Simulation summary

In5C3 [P-1]; r²SCAN; D_calc 6.04 g/cm^3; cohesive energy E_c 4.34 eV per atom; density of states at the Fermi level 0.28 per eV per atom
C28H2O10N28S4 [P-1]; G0W0 with the Bethe-Salpeter equation (from r2SCAN); calculated optical bandgap at the G0W0/BSE level 2.85 eV; lowest direct exciton energy (G0W0+BSE) 2.89 eV; calculated excitonic binding energy entering the optical bandgap 0.24 eV; binding energy of the lowest-lying singlet exciton with one-shot GW energies 0.24 eV
WIr [Pnma], (210) surface; r²SCAN; work function Φ 4.85 eV
CuSn3As5 [P1], non-spin-polarized; r2SCAN+rVV10; D_calc 5.67 g/cm^3; cohesive energy E_c 3.36 eV per atom; density of states at the Fermi level 0.016 per eV per atom
Be2B2O5 [Cmc2_1]; r²SCAN; D_calc 3.08 g/cm^3; energy relative to competing phases 68 meV atom⁻¹; cohesive energy E_c 6.46 eV per atom
HfRu3 [Pm-3m], double counting: fixed, bands: pbesol, kelvin: 600; PBEsol+DMFT at 600 K with a fixed double counting, paramagnetic; energy gap from paramagnetic DMFT 0.0 eV; m*/m_band (DMFT) 1.20; γ_DMFT per f.u. 11.9 mJ/(mol K²); maximum single-axis long-lived local moment of the paramagnetic phase from DMFT 0.18 Bohr magnetons; largest unscreened (instantaneous) local moment along one axis within DMFT 1.54 Bohr magnetons
Lu2MgHfO6 [P2_1/c]; r2SCANh; E_f -3.65 eV per atom
CrMn2Co3B3 (100) surface [Pmma]; r²SCAN; specific surface energy 2.83 J/m2
LiCuIn2Te4 [I-4]; HSE06; calculated band gap E_g 1.58 eV
LiCrB2O4(OH)2 [C2/c]; r2SCAN+U; total magnetic moment per atom 0.00 μ_B/atom
Nd2TiVO6 [P4/mnc]; r²SCAN; E_f -3.33 eV per atom
NaBiCuTaO6 [R3]; HSE06; total magnetic moment per atom 0.00 μ_B/atom
In4As3P [P-43m]; r2SCAN+rVV10; calculated band gap E_g 0.35 eV
LaNbV2Se5 [Cmcm]; r2SCAN+rVV10; D_calc 6.13 g/cm^3; energy relative to competing phases 189 meV atom⁻¹; cohesive energy E_c 5.07 eV per atom
WMo3O8 [C2/m]; r2SCAN+U; total magnetic moment per atom 0.67 μ_B/atom
TiO(SO3) [R-3m]; r2SCAN+U+rVV10; mean atomic volume 14.5 Å³/atom
Ti2AsF [P2_1/m]; r2SCAN+rVV10 (remark: the magnetic order is undecided); total magnetic moment per atom 0.04 μ_B/atom
Ag2HfO3 [Immm]; r²SCAN; total magnetic moment per atom 0.00 μ_B/atom
Si2CO6 [C2/c]; r2SCAN+rVV10; E_f -2.46 eV per atom
MgAl2Se4 [I-4]; HSE06; calculated direct band gap 3.78 eV; bandgap calculated with spin–orbit coupling (SOC) 3.65 eV
CoInF7 [C222_1]; r2SCAN+U+rVV10; D_calc 4.69 g/cm^3; energy relative to competing phases 35 meV atom⁻¹
Sc2Zr4O8Se2S [P6_3/mmc]; r2SCAN+rVV10; mean atomic volume 14.1 Å³/atom
Ga2B3 [P1]; r²SCAN; total magnetic moment per atom 0.00 μ_B/atom
TiTa2FeCoGeC3 [P4mm], double counting: fixed, bands: r2scan, kelvin: 600; r2SCAN+DMFT at 600 K with a fixed double counting, paramagnetic; energy gap from paramagnetic DMFT 0.0 eV; maximum single-axis long-lived local moment of the paramagnetic phase from DMFT 0.62 Bohr magnetons; largest unscreened (instantaneous) local moment along one axis within DMFT 1.81 Bohr magnetons
Co2AlSi2 [P-3m1]; r²SCAN; compression modulus 197 GPa
La6Cr6O17 [C2]; r2SCAN+U; modulus of rigidity 92 GPa; elastic modulus 233 GPa
Li3Fe(O2)3 [P6_322]; HSE06; highest magnetic moment on any atom 3.94 Bohr magnetons; volume magnetization μ_0M 0.00 T; energy advantage of parallel spin alignment over the best alternative arrangement -47 meV per magnetic atom
MnFeAl10 [P312]; r²SCAN; modulus of rigidity 62 GPa; elastic modulus 152 GPa
Cu3SiO3 [Pmma]; r²SCAN; mean atomic volume 11.1 Å³/atom
hexagonal Bi2Ge2Te5; rev-vdW-DF2; total magnetic moment per atom 0.00 μ_B/atom
CuAs2O4 [P42/mbc]; r2SCAN+U+rVV10; highest magnetic moment on any atom 0.72 Bohr magnetons; volume magnetization μ_0M 0.12 T; energy advantage of parallel spin alignment over the best alternative arrangement 1 meV per magnetic atom [lab value: net moment = 0.15 μB/atom (at 1.85 K, by SQUID magnetometry, on randomly oriented crystals)]
Au2WSiTe5 [P-1]; r2SCAN+rVV10; mean atomic volume 27.4 Å³/atom